Compound  Space group  System  Method  V/N [A^3/atom]  experimental value
Be2SiO4  Pnnm  -  DFT (r2SCAN)  7.3  Be2SiO4 (R-3): volume 8.82 Å³/atom (diffraction)
Be$_7$C$_2$N$_2$  Fd$\bar{3}$m  -  r²SCAN+rVV10  6.7  -
La2InGaO6  P21/m  no spin  r²SCAN+U  13.0  -
Ce$_3$EuErN$_5$  P2$_1$/m  -  DFT (r2SCAN)  15.9  -
CrFeGe  P-62m  -  DFT (r2SCAN)  13.7  -
PbBeF6  P21/m  -  DFT (r2SCAN)  13.6  -
RuSbTe4  Pm  no spin  r²SCAN+rVV10  27.7  -
TiRu$_3$O$_8$  Immm  -  DFT (r2SCAN)  10.6  -
ScIn$_3$O$_3$  P$\bar{3}$  -  DFT (r2SCAN)  16.6  -
FeTiAsSe$_2$  P2$_1$/m  -  r²SCAN+rVV10  19.1  -
Fe$_5$Si$_3$  I4$_1$/amd  -  DFT (r2SCAN)  10.4  Fe5Si3 (P63/mcm): volume 11.58 Å³/atom (diffraction)
Sr$_2$Ca$_3$O$_5$  R$\bar{3}$m  -  DFT (r2SCAN)  15.0  -
AuRhGe$_2$S$_6$  C2/c  -  r²SCAN+rVV10  19.8  -
Ta2Se5  P21/m  -  r²SCAN+rVV10  23.0  -
Cs$_3$Er$_2$Br$_3$Cl$_6$  P$\bar{3}$m1  -  r²SCAN+rVV10  33.1  -
GaTi3O6  P63/mcm  -  r²SCAN+U  14.6  -
orthorhombic Rb3Sb2Sm  Ibam, no. 72  no spin  r²SCAN+rVV10  46.6  -
NiAs-type vanadium monotelluride  -  -  r²SCAN+rVV10  22.7  volume 20.61 Å³/atom (diffraction)
TiNiGe  P6$_3$mc  -  DFT (r2SCAN)  14.5  -
SrCo$_2$GeO$_6$  P6$_3$/m  -  DFT (r2SCAN)  12.2  -
Sr$_3$O$_2$(SO$_4$)  P$\bar{1}$  -  DFT (r2SCAN)  15.1  -
SrIr$_2$O$_5$  Pbcm  -  DFT (r2SCAN)  11.8  -
Ni3MnO6  R3  -  r²SCAN+U  9.3  -
Mg$_2$Cr$_2$S$_5$  C2/m  -  r²SCAN+rVV10  17.8  -
YSc$_2$Ge  P2$_1$/m  -  DFT (r2SCAN)  24.4  -
LaYTiO$_5$  P2$_1$/c  -  r²SCAN+rVV10  12.0  -
Cu$_4$Bi$_2$O  P2$_1$/m  -  r²SCAN+rVV10  16.8  -
MnP-type palladium monogermanide  Pnma  -  DFT (r2SCAN)  16.1  volume 15.75 Å³/atom (diffraction)
RbScO2  I-42d  -  r²SCAN+rVV10  18.7  RbScO2 (P63/mmc): volume 14.63 Å³/atom (diffraction)
FeN  P63mc  -  DFT (r2SCAN)  11.1  FeN (F-43m): volume 9.99 Å³/atom (diffraction)
ZnGa$_2$SiS$_6$  P1  -  r²SCAN+rVV10  20.8  -
CrSe (chromium monoselenide)  P4/nmm  -  r²SCAN+rVV10  21.5  CrSe (P63/mmc): volume 17.97 Å³/atom (diffraction)